Calculated properties

HSE06 hybrid DFT predicts that AgHg2InS4 (space group I-42m) (+3% uniaxial strain along [001]) has a volume of 25.5 Å³/atom.
PET-OMAD-S (machine-learned potential) gives TaPt (space group Pmma) a volume of 15.9 Å³/atom.
HSE06 hybrid DFT gives cubic strontium lanthanum iron oxide Sr2LaFeO6 (space group Fm-3m) (remark: not the ground state) a volume of 14.0 Å³/atom.
DFT-LDA predicts that rhombohedral manganese disulfide (MnS2) (space group R-3m) (remark: doubtful) has a volume of 15.7 Å³/atom. When MnS2 (Pa-3) is measured, the volume is 18.76 Å³/atom (diffraction).